Simulation summary

| Formula | Symmetry | System | Theory | Remark | Result | measured |
|---|---|---|---|---|---|---|
| LiAu2 | P-3m1 | - | rSCAN | - | density of states within about 0.2 eV of the Fermi level 0.240 states/eV per atom; mean Fermi velocity 12.66 10⁵ m/s | - |
| CuAlAsCl | R3m | (0001) in-plane biaxial strain of +1.2% | PBEsol | - | strain normal to the (0001) plane -0.775 % | - |
| Bi2S3 | Pnma | uniaxial [010] strain of +2% | LDA | - | mean electron effective mass 0.37 m_e | Bi2S3 (Pnma): electron mass = 0.76 m_e (polycrystal, 3.4e+19 carriers per cm³, 295 K) |
| Sc2AlN3 | I4/mmm | - | PBE | - | formation energy -1.65 eV/atom | - |
| ordered Ta0.5Nb0.5As | Imm2 | - | LDA | - | bulk modulus 193 GPa | - |
| anti-Ruddlesden–Popper Ca4As2O | I4/mmm | - | r²SCAN | - | volume 22.7 Å³/atom | - |
| SrPbTi2O6 | I4mm | - | MACE-MPA-0 (machine-learned potential) | - | elastic constant C11 279.9 GPa; elastic constant C12 75.42 GPa; elastic constant C13 71.91 GPa; elastic constant C33 79.29 GPa; elastic constant C44 -2.52 GPa | - |
| Al6Se7 | P21/m | - | r²SCAN | doubtful: it includes the strain energy of another functional's geometry | formation energy -0.72 eV/atom | - |
| RuPtS4 | Cmmm | in the unit cell of RuSnS4 | PBEsol | - | mean distance to the nearest neighbour 2.412 Å; mean distance from the Pt site to its 6 nearest neighbours 2.460 Å | - |
| Cs2TlMnH6 | Fm-3m | - | vdW-DF-C09 | - | net magnetic moment 0.35 μB/atom | - |
| ZrTi5N6 | C2/m | - | PET-OMAD-S (machine-learned potential) | - | volume 9.7 Å³/atom | - |
| alpha-LiH2N | - | - | PBEsol | - | volume 7.7 Å³/atom | volume = 8.15 Å³/atom (diffraction) |
| Cd2SeTe | P3m1 | -1.5% biaxial strain in the (0001) plane | PBE | - | lowest optical phonon at the zone centre (negative if imaginary) 24.86 cm⁻¹ | - |
| GeBi4Te7 | P-3m1 | at 4 GPa | rev-vdW-DF2 | - | theoretical band gap 0.30 eV | GeBi4Te7 (P-3m1) at ambient pressure: band gap = 0.21 eV (powder, temperature dependence of resistivity in the intrinsic region) |
| HfSi | Cmmm | - | PBEsol | - | density of states within about 0.2 eV of the Fermi level 0.398 states/eV per atom; mean Fermi velocity 5.358 10⁵ m/s | - |
| ordered Cd0.5Zn0.5S | R3m | - | WC | - | lowest optical phonon at the zone centre (negative if imaginary) 50.73 cm⁻¹ | - |
| CrCoB2 | Amm2 | - | PBE | - | density of states within about 0.2 eV of the Fermi level 0.817 states/eV per atom; mean Fermi velocity 2.102 10⁵ m/s | - |
| WTiO4 | Cmmm | - | PBE | - | density of states within about 0.2 eV of the Fermi level 0.595 states/eV per atom | - |
| wurtzite-derived MgGeN2 | - | - | SevenNet-l3i5 (machine-learned potential) | - | volume 12.1 Å³/atom | - |
| Ga2AlN3 | P3m1 | -1.5% uniaxial strain along [11-20] | GW (G0W0@PBEsol) | - | theoretical smallest direct gap 3.804 eV | Ga2AlN3 (alloy, P63mc): band gap = 4.09 eV (film, photoluminescence peak) |
| Cs2Ge2Cl3Br3 | Cm | +1.5% shear strain between [001] and [010] | LDA | - | energy relative to the unstrained cell 0.230 meV/atom; shear stress 0.153 GPa | - |
| TiMoSeS | P3m1 | uniaxial [11-20] strain of -1.5% | PET-OMAD-S (machine-learned potential) | - | energy relative to the unstrained cell 1.995 meV/atom; uniaxial stress, positive in tension -2.877 GPa | - |
| B2NP | R3m | - | LAK | - | hole mass (harmonic mean over directions) 0.280 m_e | - |
| FeCoNi | P3m1 | in the unit cell of FeCoPd | PBEsol | - | density of states within about 0.2 eV of the Fermi level 1.421 states/eV per atom; mean Fermi velocity 2.138 10⁵ m/s; spin polarisation near the Fermi level -77.06 %; largest spin moment on one atom 2.684 μB | - |
| CoNiAl2 | P4/mmm | (110) in-plane biaxial strain of -3.6% | LAK | - | density of states within about 0.2 eV of the Fermi level 0.252 states/eV per atom; mean Fermi velocity 7.150 10⁵ m/s; spin polarisation near the Fermi level 23.37 %; largest spin moment on one atom 1.166 μB | - |
| hcp Cu | - | - | SevenNet-l3i5 (machine-learned potential) | - | volume 11.8 Å³/atom | Cu (Fm-3m): volume = 11.81 Å³/atom (diffraction) |
| WTa3STe7 | Pm | - | LDA | - | density of states within about 0.4 eV of the Fermi level 0.547 states/eV per atom | - |
| ScLuAl2Se6 | P21/c | - | SCAN | - | hole mass (harmonic mean over directions) 0.429 m_e | - |
| InGaAlN3 | P3m1 | - | HSE06 | - | theoretical smallest direct gap 1.849 eV | - |
| FeNiP2Br2 | Pm | under 9 GPa | PBEsol | - | lattice constant a 5.024 Å; lattice constant b 3.303 Å; lattice constant c 5.521 Å; density 6.097 g/cm³; mean distance to the nearest neighbour 2.220 Å; shortest distance from Ni to its first shell of neighbours 2.161 Å | - |
| BaFe2SnO6 | R32 | - | PBEsol | - | density 6.823 g/cm³; mean distance to the nearest neighbour 2.030 Å; lattice constant a 5.416 Å; lattice constant c 13.33 Å; mean distance from the Fe site to its 6 nearest neighbours 1.950 Å | - |
| rock-salt HfC | Fm-3m | - | CHGNet 0.3.0 (machine-learned potential) | - | volume 12.6 Å³/atom | - |